Computed values

MoNiSi in Pnma was studied in r²SCAN, where its unit-cell parameter a equals 6.009 Å, its lattice parameter b equals 3.583 Å, its lattice parameter c equals 6.997 Å, its calculated density equals 8.058 g/cm³, its mean nearest-neighbour distance equals 2.362 Å and its shortest interatomic distance equals 2.264 Å.

An arsenic substitutional on sulfur (AsS) in Ga2SSe in R-3m (1 in 8) was studied in r²SCAN+D3(BJ), where its unit-cell parameter a equals 3.710 Å, its lattice parameter c equals 46.46 Å, its average of the 3 shortest interatomic distances from the doping site equals 2.390 Å and its atomic volume change ΔΩ/Ω0 equals -0.027 %.

A selenium substitutional on carbon (SeC) (next to 4 Mo and 2 W) in C2MoW in Imm2 (1 in 16) was studied in r²SCAN, where its unit-cell parameter a equals 2.943 Å, its lattice parameter b equals 11.46 Å, its lattice parameter c equals 5.096 Å, its average of the 6 shortest interatomic distances from the doping site equals 2.351 Å and its atomic volume change ΔΩ/Ω0 equals 3.500 %.

Within r²SCAN, a silver substitutional on indium (AgIn) in GaIn3Rh3 in R-3m (8.33% Ag) is found to have a unit-cell parameter a of 8.738 Å, a lattice parameter c of 5.544 Å, an average of the 6 shortest interatomic distances from the doping site of 2.776 Å and an atomic volume change ΔΩ/Ω0 of -0.412 %.

O substituting for Si (site 2 of 3) in BaSi2 in Pnma (1 in 16) was studied in PBEsol, where its unit-cell parameter a equals 8.776 Å, its lattice parameter b equals 6.656 Å, its lattice parameter c equals 11.28 Å, its average of the 3 shortest interatomic distances from the doping site equals 1.953 Å and its atomic volume change ΔΩ/Ω0 equals -0.840 %.

Within r²SCAN, Pb substituting for Ag (next to 3 Te) in Rb2Ag2SeTe in P-6m2 (1 in 8) is found to have a unit-cell parameter a of 4.744 Å, a lattice parameter c of 10.34 Å, an average of the 3 shortest interatomic distances from the doping site of 3.005 Å and an atomic volume change ΔΩ/Ω0 of 4.466 %.

AlSb in F-43m was studied in HSE06, where its unit-cell parameter a equals 6.170 Å. In the lab, AlSb (F-43m) shows a = 6.136 Å (sphalerite, 298 K).

Within r²SCAN, a cadmium substitutional on indium (CdIn) (next to 1 Al, 5 In and 8 Pd) in AlIn3Pd4 in P4/mmm (1 in 12) is found to have a unit-cell parameter a of 3.139 Å, a lattice parameter c of 13.48 Å, an average of the 14 shortest interatomic distances from the doping site of 3.013 Å and an atomic volume change ΔΩ/Ω0 of -0.225 %.

Pd12W in Im-3 was studied in r²SCAN, where its unit-cell parameter a equals 7.386 Å.

Within r²SCAN, V substituting for Ti in Ti2ZnN in P63/mmc (1 in 16) is found to have a unit-cell parameter a of 2.995 Å, a lattice parameter c of 13.28 Å, an average of the 3 shortest interatomic distances from the doping site of 2.012 Å and an atomic volume change ΔΩ/Ω0 of -0.856 %.

TiO2 in P3121 was studied in PBEsol, where its unit-cell parameter a equals 5.707 Å and its lattice parameter c equals 6.269 Å.

Within r²SCAN, AgB8Ni15 in Imm2 is found to have a unit-cell parameter a of 7.078 Å, a lattice parameter b of 8.541 Å and a lattice parameter c of 7.003 Å.

A scandium substitutional on tantalum (ScTa) (site 1 of 2) in CTaTi in R3m (1 in 8) was studied in r²SCAN, where its unit-cell parameter a equals 6.140 Å, its lattice parameter c equals 15.06 Å, its average of the 3 shortest interatomic distances from the doping site equals 2.262 Å and its atomic volume change ΔΩ/Ω0 equals 1.431 %.

Within r²SCAN, C40 VSi2 in P6422 is found to have a unit-cell parameter a of 4.534 Å, a lattice parameter c of 6.322 Å, a calculated density of 4.741 g/cm³, a mean nearest-neighbour distance of 2.472 Å and a shortest interatomic distance of 2.464 Å. Experiment gives it a = 4.571, c = 6.372 Å and a density of 4.7 g/cm³ (hexagonal).

An yttrium substitutional on calcium (YCa) (15-fold site) in Ca3Cu8Ga3 in P-1 (1 in 6) was studied in r²SCAN, where its unit-cell parameter a equals 4.188 Å, its lattice parameter b equals 7.818 Å, its lattice parameter c equals 7.996 Å, its average of the 15 shortest interatomic distances from the doping site equals 3.043 Å and its atomic volume change ΔΩ/Ω0 equals -0.324 %.

A zinc substitutional on gallium (Zn(Ga)) in full-Heusler Fe2GaV (1 in 8) was studied in r²SCAN, where its unit-cell parameter a equals 5.661 Å, its average of the 8 shortest interatomic distances from the doping site equals 2.459 Å and its atomic volume change ΔΩ/Ω0 equals -0.081 %.

Within HSE06, Bi2O2Te in I4/mmm is found to have a unit-cell parameter a of 3.968 Å and a lattice parameter c of 12.75 Å. In experiments on it, a = 3.98, c = 12.7 Å (tetragonal layered).

Within r²SCAN, a scandium substitutional on calcium (ScCa) in Ca3S8SnSr3 in R-3m (1 in 6) is found to have a unit-cell parameter a of 8.098 Å, a lattice parameter c of 20.40 Å, an average of the 6 shortest interatomic distances from the doping site of 2.686 Å and an atomic volume change ΔΩ/Ω0 of -2.009 %.

Au3In4Sb2 in Immm was studied in r²SCAN, where its unit-cell parameter a equals 4.689 Å, its lattice parameter b equals 4.726 Å, its lattice parameter c equals 20.05 Å, its calculated density equals 9.669 g/cm³, its mean nearest-neighbour distance equals 2.861 Å and its shortest interatomic distance equals 2.827 Å.

Rh substituting for Co in SrIrCoSi2 in I-4m2 (1 in 5) was studied in r²SCAN, where its unit-cell parameter a equals 4.052 Å, its lattice parameter c equals 10.60 Å, its average of the 4 shortest interatomic distances from the doping site equals 2.406 Å and its atomic volume change ΔΩ/Ω0 equals 0.809 %.

Within HSE06, K4InBr5 in I4/m is found to have a unit-cell parameter a of 10.56 Å, a lattice parameter c of 6.666 Å, a calculated density of 2.997 g/cm³, a mean nearest-neighbour distance of 3.327 Å and a shortest interatomic distance of 3.325 Å.

A tin substitutional on lead (SnPb) (next to 2 S, 1 Se and 3 Te) in Pb5SSe2Te2 in Cm (1 in 15) was studied in r²SCAN (remark: doubtful: the k-mesh, or the interpolation on it, may be too coarse), where its unit-cell parameter a equals 14.86 Å, its lattice parameter b equals 4.436 Å, its lattice parameter c equals 10.84 Å and its average of the 6 shortest interatomic distances from the doping site equals 3.153 Å.

A zirconium substitutional on tin (ZrSn) in Cu2Se4SnZn in I-42m (1 in 5) was studied in r²SCAN, where its unit-cell parameter a equals 5.700 Å, its lattice parameter c equals 11.37 Å, its average of the 4 shortest interatomic distances from the doping site equals 2.561 Å and its atomic volume change ΔΩ/Ω0 equals -0.135 %.

AgHfZn in P4/nmm was studied in r²SCAN, where its unit-cell parameter a equals 3.145 Å, its lattice parameter c equals 10.75 Å, its calculated density equals 10.98 g/cm³, its mean nearest-neighbour distance equals 2.762 Å and its shortest interatomic distance equals 2.681 Å.

Within r²SCAN, a vanadium substitutional on ruthenium in modified-fluorite O2Ru (1 in 8) is found to have a unit-cell parameter a of 4.827 Å, an average of the 6 shortest interatomic distances from the doping site of 1.929 Å and an atomic volume change ΔΩ/Ω0 of -0.666 %.

A tellurium substitutional on selenium (TeSe) in SSeSi in Cmmm (1 in 16) was studied in r²SCAN+D3(BJ), where its unit-cell parameter a equals 8.557 Å, its lattice parameter b equals 9.980 Å, its lattice parameter c equals 3.522 Å, its average of the 2 shortest interatomic distances from the doping site equals 2.489 Å and its atomic volume change ΔΩ/Ω0 equals 1.289 %.

A (001)-oriented film of Rh (about 9 Å thick) was studied in PBEsol, where its unit-cell parameter a equals 2.680 Å, its mean nearest-neighbour distance equals 2.633 Å and its distance between the outermost atomic planes equals 7.440 Å.

Within r²SCAN, a manganese substitutional on titanium (MnTi) (site 1 of 2) in La2O9SiTi2 in C2/m (1 in 4) is found to have a unit-cell parameter a of 16.95 Å, a lattice parameter b of 5.680 Å, a lattice parameter c of 7.677 Å, an average of the 6 shortest interatomic distances from the doping site of 1.888 Å and an atomic volume change ΔΩ/Ω0 of -1.241 %.

V substituting for Sc in Sc2C in P-3m1 (1 in 18) was studied in r²SCAN, where its unit-cell parameter a equals 3.297 Å, its lattice parameter c equals 5.603 Å, its average of the 3 shortest interatomic distances from the doping site equals 1.970 Å and its atomic volume change ΔΩ/Ω0 equals -2.565 %.

A tellurium substitutional on phosphorus (TeP) (site 4 of 4) in AlIn7P8 in Fmm2 (12.5% Te) was studied in r²SCAN, where its unit-cell parameter a equals 8.371 Å, its lattice parameter b equals 17.11 Å, its lattice parameter c equals 11.88 Å, its average of the 4 shortest interatomic distances from the doping site equals 2.865 Å and its atomic volume change ΔΩ/Ω0 equals 6.264 %.

Within r²SCAN, a germanium substitutional on silicon (GeSi) in hexagonal Nb5Si3 (1 in 12) is found to have a unit-cell parameter a of 7.548 Å, a lattice parameter c of 5.268 Å and an atomic volume change ΔΩ/Ω0 of 0.366 %.

Within r²SCAN, AlCuMo3Nb3 in R3 is found to have a unit-cell parameter a of 7.124 Å and a lattice parameter c of 8.681 Å.